{"formula": "hexagonal Sc2SeTe", "sg": "P63/mmc", "xc": "DFT-r2SCAN", "lattice parameter a [angstrom]": 3.960, "cell length c [angstrom]": 13.30, "ρ_calc [g/cm³]": 5.451, "average nearest-neighbor distance ⟨d_NN⟩ [angstrom]": 2.765, "minimum distance from Sc to any other atom [angstrom]": 2.696}
{"formula": "CdSiP2", "sg": "I-42d", "case": "+3.6% uniaxial strain along [110]", "xc": "DFT-r2SCAN", "lattice parameter a [angstrom]": 5.801, "cell length c [angstrom]": 10.23, "ρ_calc [g/cm³]": 3.907, "average nearest-neighbor distance ⟨d_NN⟩ [angstrom]": 2.335, "d_min(P–first shell) [angstrom]": 2.255, "maximum distance from P to its first-shell neighbors [angstrom]": 2.612, "experiment": "unstrained CdSiP2 (chalcopyrite, I-42d): density = 4 g/cm³; unstrained CdSiP2 (tetragonal, I-42d): a = 5.678, c = 10.423 Å"}
{"formula": "hexagonal C2HfSi", "sg": "P63mc", "xc": "DFT-r2SCAN", "lattice parameter a [angstrom]": 3.360, "cell length c [angstrom]": 10.73, "ρ_calc [g/cm³]": 7.303, "average nearest-neighbor distance ⟨d_NN⟩ [angstrom]": 1.946}
{"formula": "rhombohedral Al2Co3Mo3", "sg": "R32", "case": "at 4 GPa", "xc": "DFT-r2SCAN", "lattice parameter a [angstrom]": 6.916, "cell length c [angstrom]": 7.531, "ρ_calc [g/cm³]": 8.281, "average nearest-neighbor distance ⟨d_NN⟩ [angstrom]": 2.412, "d_min(Al–first shell) [angstrom]": 2.542, "maximum distance from Al to its first-shell neighbors [angstrom]": 3.009}
{"formula": "Mg3Zn2Se5", "sg": "I-4m2", "case": "+3% uniaxial strain along [110]", "xc": "DFT-r2SCAN", "lattice parameter a [angstrom]": 4.152, "cell length c [angstrom]": 29.00, "ρ_calc [g/cm³]": 3.979, "average nearest-neighbor distance ⟨d_NN⟩ [angstrom]": 2.524, "d_min(Se–first shell) [angstrom]": 2.480, "maximum distance from Se to its first-shell neighbors [angstrom]": 2.569}
{"formula": "tetragonal GaSiZr4", "sg": "I422", "xc": "DFT-r2SCAN", "lattice parameter a [angstrom]": 6.651, "cell length c [angstrom]": 5.392, "ρ_calc [g/cm³]": 6.443, "average nearest-neighbor distance ⟨d_NN⟩ [angstrom]": 2.800}
{"formula": "trigonal AlAs2In3Sb2", "sg": "P3m1", "xc": "DFT-r2SCAN", "lattice parameter a [angstrom]": 4.389, "cell length c [angstrom]": 14.52, "ρ_calc [g/cm³]": 5.243, "average nearest-neighbor distance ⟨d_NN⟩ [angstrom]": 2.648, "d_min(Sb–first shell) [angstrom]": 2.762, "maximum distance from Sb to its first-shell neighbors [angstrom]": 2.834}
{"formula": "rhombohedral B2BaO6Pb", "sg": "R-3", "xc": "DFT-r2SCAN", "lattice parameter a [angstrom]": 5.111, "cell length c [angstrom]": 18.20, "ρ_calc [g/cm³]": 5.591, "average nearest-neighbor distance ⟨d_NN⟩ [angstrom]": 1.589, "d_min(Ba–first shell) [angstrom]": 2.701, "maximum distance from Ba to its first-shell neighbors [angstrom]": 2.701}
{"formula": "monoclinic GeSbTe3", "sg": "P21/m", "case": "at 0.5 GPa", "xc": "r²SCAN+rVV10", "lattice parameter a [angstrom]": 7.040, "cell length b [angstrom]": 4.101, "cell length c [angstrom]": 10.34, "ρ_calc [g/cm³]": 6.422, "average nearest-neighbor distance ⟨d_NN⟩ [angstrom]": 2.871, "d_min(Te–first shell) [angstrom]": 2.759}
{"formula": "Sr2AgCuAs2", "sg": "P-6m2", "xc": "DFT-r2SCAN", "lattice parameter a [angstrom]": 4.407, "cell length c [angstrom]": 8.462, "ρ_calc [g/cm³]": 5.792, "average nearest-neighbor distance ⟨d_NN⟩ [angstrom]": 2.795}
{"formula": "orthorhombic Ag2K2Se4Ti", "sg": "C222", "xc": "DFT-r2SCAN", "lattice parameter a [angstrom]": 6.130, "cell length b [angstrom]": 13.49, "cell length c [angstrom]": 6.093, "ρ_calc [g/cm³]": 4.334, "average nearest-neighbor distance ⟨d_NN⟩ [angstrom]": 2.703}
{"formula": "trigonal FeSc5Te6", "sg": "P-31m", "xc": "DFT-PBEsol", "lattice parameter a [angstrom]": 7.025, "cell length c [angstrom]": 6.710, "ρ_calc [g/cm³]": 6.058, "average nearest-neighbor distance ⟨d_NN⟩ [angstrom]": 2.840}
{"formula": "orthorhombic CaGeO3 perovskite", "case": "+0.5% uniaxial strain along [001]", "xc": "DFT-r2SCAN", "lattice parameter a [angstrom]": 5.280, "cell length b [angstrom]": 7.435, "cell length c [angstrom]": 5.287, "ρ_calc [g/cm³]": 5.142, "average nearest-neighbor distance ⟨d_NN⟩ [angstrom]": 1.984, "d_min(O–first shell) [angstrom]": 1.894, "experiment": "CaGeO3 (orthorhombic GdFeO3-type perovskite, Pnma): a = 5.261, b = 5.27, c = 7.447 Å (single crystal, 300 K, Pbnm setting, single-crystal X-ray diffraction, on the paper's own axes); unstrained CaGeO3 (perovskite, Pnma): density = 5.17 g/cm³"}
{"formula": "tetragonal AgCsSe2Zn", "sg": "I-4m2", "xc": "DFT-HSE06", "lattice parameter a [angstrom]": 4.307, "cell length c [angstrom]": 14.94, "ρ_calc [g/cm³]": 5.560, "average nearest-neighbor distance ⟨d_NN⟩ [angstrom]": 2.868, "average distance d_avg from Zn to the 8 nearest atoms [angstrom]": 2.846}
{"formula": "trigonal S2SeZn3", "sg": "P3m1", "xc": "DFT-PBEsol", "lattice parameter a [angstrom]": 3.854, "cell length c [angstrom]": 9.450, "ρ_calc [g/cm³]": 4.633, "average nearest-neighbor distance ⟨d_NN⟩ [angstrom]": 2.337, "d_min(Se–first shell) [angstrom]": 2.402, "maximum distance from Se to its first-shell neighbors [angstrom]": 2.439}
{"formula": "trigonal KRbSb2Zn2", "sg": "P-3m1", "xc": "DFT-PBEsol", "lattice parameter a [angstrom]": 4.512, "cell length c [angstrom]": 10.77, "ρ_calc [g/cm³]": 4.362, "average nearest-neighbor distance ⟨d_NN⟩ [angstrom]": 2.983}
{"formula": "Pb3SnSTe3", "sg": "R3m", "case": "+1% uniaxial strain along [0001]", "xc": "DFT-HSE06", "lattice parameter a [angstrom]": 4.467, "cell length c [angstrom]": 44.49, "ρ_calc [g/cm³]": 7.484, "average nearest-neighbor distance ⟨d_NN⟩ [angstrom]": 3.095, "d_min(Te–first shell) [angstrom]": 3.105, "maximum distance from Te to its first-shell neighbors [angstrom]": 3.343}
{"formula": "rhombohedral AlAs2Ga3Sb2", "sg": "R3m", "case": "+1% uniaxial strain along [1-100]", "xc": "DFT-PBEsol", "lattice parameter a [angstrom]": 4.206, "cell length c [angstrom]": 40.79, "ρ_calc [g/cm³]": 5.055, "average nearest-neighbor distance ⟨d_NN⟩ [angstrom]": 2.521, "d_min(Ga–first shell) [angstrom]": 2.461, "maximum distance from Ga to its first-shell neighbors [angstrom]": 2.652}
{"formula": "trigonal InPSr", "sg": "P3m1", "xc": "DFT-r2SCAN", "lattice parameter a [angstrom]": 4.190, "cell length c [angstrom]": 5.640, "ρ_calc [g/cm³]": 4.521, "average nearest-neighbor distance ⟨d_NN⟩ [angstrom]": 2.820}
{"formula": "tetragonal Ag2CdSe4", "sg": "I41/a", "case": "at 2 GPa", "xc": "DFT-r2SCAN", "remark": "doubtful: the cell's symmetry or starting geometry may have kept it from a lower structure", "lattice parameter a [angstrom]": 6.978, "cell length c [angstrom]": 12.85, "ρ_calc [g/cm³]": 6.837, "average nearest-neighbor distance ⟨d_NN⟩ [angstrom]": 2.537, "d_min(Ag–first shell) [angstrom]": 2.493, "maximum distance from Ag to its first-shell neighbors [angstrom]": 2.522}
{"formula": "tetragonal Pb3S2Se", "sg": "P4/mmm", "xc": "DFT-r2SCAN", "lattice parameter a [angstrom]": 4.276, "cell length c [angstrom]": 18.13, "ρ_calc [g/cm³]": 7.661, "average nearest-neighbor distance ⟨d_NN⟩ [angstrom]": 2.997}
{"formula": "tetragonal Ag2GeLaSi", "sg": "I4mm", "xc": "DFT-r2SCAN", "lattice parameter a [angstrom]": 4.336, "cell length c [angstrom]": 10.81, "ρ_calc [g/cm³]": 7.438, "average nearest-neighbor distance ⟨d_NN⟩ [angstrom]": 2.649, "d_min(Ge–first shell) [angstrom]": 2.395, "maximum distance from Ge to its first-shell neighbors [angstrom]": 2.691}
{"formula": "B3 BeTe", "xc": "DFT-r2SCAN", "lattice parameter a [angstrom]": 5.663, "ρ_calc [g/cm³]": 4.997, "average nearest-neighbor distance ⟨d_NN⟩ [angstrom]": 2.452, "average distance d_avg from Te to the 4 nearest atoms [angstrom]": 2.452, "experiment": "a = 5.626 Å (sphalerite, 298 K), density = 5.09 g/cm³ (zincblende, calculated density)"}
{"formula": "InAl5P3Sb3", "sg": "P3m1", "xc": "DFT-r2SCAN", "lattice parameter a [angstrom]": 4.150, "cell length c [angstrom]": 20.58, "ρ_calc [g/cm³]": 3.831, "average nearest-neighbor distance ⟨d_NN⟩ [angstrom]": 2.488}
{"formula": "orthorhombic Au2CuMg3", "sg": "Cmmm", "xc": "DFT-r2SCAN", "lattice parameter a [angstrom]": 4.503, "cell length b [angstrom]": 13.51, "cell length c [angstrom]": 3.308, "ρ_calc [g/cm³]": 8.751, "average nearest-neighbor distance ⟨d_NN⟩ [angstrom]": 2.765}
{"formula": "NbRh2Hg", "sg": "I4/mmm", "case": "+2% biaxial strain in the (001) plane", "xc": "DFT-r2SCAN", "lattice parameter a [angstrom]": 4.229, "cell length c [angstrom]": 7.232, "ρ_calc [g/cm³]": 12.82, "average nearest-neighbor distance ⟨d_NN⟩ [angstrom]": 2.782, "d_min(Nb–first shell) [angstrom]": 2.782, "maximum distance from Nb to its first-shell neighbors [angstrom]": 2.990}
{"formula": "monoclinic AuF4Na", "sg": "C2/m", "xc": "DFT-r2SCAN", "remark": "doubtful: two programs disagree under PBEsol", "lattice parameter a [angstrom]": 7.296}
{"formula": "monoclinic S7SeW4", "sg": "Cm", "xc": "r²SCAN+D3(BJ)", "lattice parameter a [angstrom]": 25.63, "cell length b [angstrom]": 3.183, "cell length c [angstrom]": 5.510, "ρ_calc [g/cm³]": 7.856, "average nearest-neighbor distance ⟨d_NN⟩ [angstrom]": 2.413, "conventional unit-cell parameter β [degrees]": 102.4}
{"formula": "orthorhombic IrPtRhTi", "sg": "Pmmm", "xc": "DFT-r2SCAN", "lattice parameter a [angstrom]": 3.809, "cell length b [angstrom]": 3.863, "cell length c [angstrom]": 3.901, "ρ_calc [g/cm³]": 15.56, "average nearest-neighbor distance ⟨d_NN⟩ [angstrom]": 2.713, "d_min(Pt–first shell) [angstrom]": 2.713}
{"formula": "rhombohedral B2O6PtSr", "sg": "R-3", "case": "at 2 GPa", "xc": "DFT-r2SCAN", "lattice parameter a [angstrom]": 4.847, "cell length c [angstrom]": 16.73, "ρ_calc [g/cm³]": 5.859, "average nearest-neighbor distance ⟨d_NN⟩ [angstrom]": 1.549, "d_min(Sr–first shell) [angstrom]": 2.490, "maximum distance from Sr to its first-shell neighbors [angstrom]": 2.490}
{"formula": "Cr2FeAl", "sg": "Pmmm", "xc": "DFT-PBEsol", "remark": "doubtful", "lattice parameter a [angstrom]": 2.894, "cell length b [angstrom]": 3.874, "cell length c [angstrom]": 4.104, "ρ_calc [g/cm³]": 6.743, "average nearest-neighbor distance ⟨d_NN⟩ [angstrom]": 2.418, "d_min(Al–first shell) [angstrom]": 2.418}
{"formula": "rhombohedral Bi2Se3", "xc": "r²SCAN+D3(BJ)", "lattice parameter a [angstrom]": 4.142, "cell length c [angstrom]": 29.27, "ρ_calc [g/cm³]": 7.499, "average nearest-neighbor distance ⟨d_NN⟩ [angstrom]": 2.896, "d_min(Bi–first shell) [angstrom]": 2.851, "maximum distance from Bi to its first-shell neighbors [angstrom]": 3.075, "experiment": "a = 4.14, c = 28.701 Å (rhombohedral, 300 K, hexagonal setting, powder XRD), density = 7.51 g/cm³ (298 K)"}